Volume, by material and method

### 1T-PtS2
| source | value | notes |
|---|---|---|
| expt. | 18.26 Å³/atom | diffraction |
| GGA-PBEsol | 17.56 Å³/atom | calculated |
| SevenNet-0+D3(BJ) (machine-learned potential) | 17.43 Å³/atom | calculated |
| r²SCAN | 20.4 Å³/atom | calculated |

### C12H6F4 (P-1)
| source | value | notes |
|---|---|---|
| expt. | 11.05 Å³/atom | 150 K, diffraction |
| r²SCAN+rVV10 | 10.23 Å³/atom | calculated |

### wurtzite-stannite Ag2HgSnSe4
| source | value | notes |
|---|---|---|
| expt. | 27.13 Å³/atom | diffraction |
| r²SCAN | 28.2 Å³/atom | calculated |
| GGA-PBE | 29.11 Å³/atom | calculated |
| GGA-PBEsol | 27.37 Å³/atom | calculated |

### C6H6N2O (P21/c)
| source | value | notes |
|---|---|---|
| expt. | 9.32 Å³/atom | 90 K, diffraction |
| expt. | 9.66 Å³/atom | 173 K, diffraction |
| r²SCAN+rVV10 | 8.87 Å³/atom | calculated |

### Na3VOS3 (Cmc21)
| source | value | notes |
|---|---|---|
| expt. | 21.18 Å³/atom | diffraction |
| GGA-PBE | 21.78 Å³/atom | calculated |
| HSE | 21.32 Å³/atom | calculated |
| r²SCAN | 21.02 Å³/atom | calculated |

### C18H14N2O4 (P-1)
| source | value | notes |
|---|---|---|
| expt. | 9.52 Å³/atom | 100 K, diffraction |
| r²SCAN+rVV10 | 9.08 Å³/atom | calculated |

### C4H18Ca2Cl4O8 (P21/c)
| source | value | notes |
|---|---|---|
| expt. | 10.97 Å³/atom | 293 K, diffraction |
| r²SCAN+rVV10 | 10.47 Å³/atom | calculated |

### AgAl (R-3m)
| source | value | notes |
|---|---|---|
| expt. | 17.18 Å³/atom | diffraction |
| r²SCAN | 16.54 Å³/atom | calculated |
| GGA-PBE | 17.04 Å³/atom | calculated |
| LDA | 15.81 Å³/atom | calculated |

### C6H12Ga4O18P6 (P-1)
| source | value | notes |
|---|---|---|
| expt. | 10.91 Å³/atom | diffraction |
| r²SCAN+rVV10 | 10.66 Å³/atom | calculated |

### C6H10O3 (P-1)
| source | value | notes |
|---|---|---|
| expt. | 8.64 Å³/atom | 153 K, diffraction |
| r²SCAN+rVV10 | 8.06 Å³/atom | calculated |

### bridgmanite (MgSiO3) (Pnma)
| source | value | notes |
|---|---|---|
| expt. | 8.12 Å³/atom | diffraction |
| expt. | 8.14 Å³/atom | 298 K, diffraction |
| expt. | 8.13 Å³/atom | diffraction |
| r²SCAN | 8.12 Å³/atom | calculated |
| GGA-PBEsol | 8.188 Å³/atom | calculated |
| LDA | 7.997 Å³/atom | calculated |

### Yb2Te2S2O13 (P-1)
| source | value | notes |
|---|---|---|
| expt. | 14.51 Å³/atom | 298 K, diffraction |
| r²SCAN | 14.62 Å³/atom | calculated |

### KB5O7(OH)2 (P21/c)
| source | value | notes |
|---|---|---|
| expt. | 10.90 Å³/atom | 100 K, diffraction |
| r²SCAN | 10.95 Å³/atom | calculated |
| r²SCAN+rVV10 | 10.2 Å³/atom | calculated |

### YCo4B (P6/mmm)
| source | value | notes |
|---|---|---|
| expt. | 12.54 Å³/atom | diffraction |
| MACE-MPA-0 (machine-learned potential) | 12.4 Å³/atom | calculated |
| r²SCAN | 12.31 Å³/atom | calculated |
| GGA-PBEsol | 11.83 Å³/atom | calculated |

### C6H5N5 (P-1)
| source | value | notes |
|---|---|---|
| expt. | 10.25 Å³/atom | 293 K, diffraction |
| r²SCAN+rVV10 | 9.46 Å³/atom | calculated |

### C2H6ClNO4S2 (P21/c)
| source | value | notes |
|---|---|---|
| expt. | 11.69 Å³/atom | 173 K, diffraction |
| r²SCAN+rVV10 | 11.09 Å³/atom | calculated |